First-principles data

## PInO3 in #36
DFT-PBEsol results
volume: 13.4 Å³ per atom

## ordered Sr2Zn0.5Cd0.5As2 in #8
PET-OMat-S (machine-learned potential) results
bulk modulus: 40 GPa

## TiIr2Au in P4/mmm, on the lattice of TiIr2Cu
HSE12 results
calculated band gap: 0.00 eV

## SnCaBaSb2 in #36
DFT-HSE06 results
calculated band gap: 0.78 eV

## As2O2Se in #139
MS2 results
formation energy: -0.56 eV per atom

## PtNbSi in #186, at the lattice parameters of HfPtSi
SCAN+rVV10 results
density of states within about 0.2 eV of the Fermi level: 0.941 states/eV per atom

## GaNb2Hf2 in #139
PET-OMat-S (machine-learned potential) results
lowest optical phonon at the zone centre (negative if imaginary): 79.75 cm⁻¹

## Mg2HgZnSe4 in P-4m2
BEEF-vdW results
calculated smallest direct gap: 1.022 eV

## Fr2MoCuI6 in Fm-3m, at 1.5 GPa
DFT-r2SCAN results
remark: not the ground state; without LO-TO splitting
highest zone-center phonon frequency: 173 cm⁻¹

## PdInAu2Sb2 in #160
DFT (LDA) results
density of states within about 0.2 eV of the Fermi level: 0.488 states/eV per atom

## IrMn in #51
DFT-PBEsol results
remark: not the ground state; doubtful
volume: 12.2 Å³ per atom
experiment: IrMn (P4/mmm): volume = 13.53 Å³/atom (diffraction)

## TiRu7 in Fm-3m
DFT-HSE06 results
bulk modulus: 321 GPa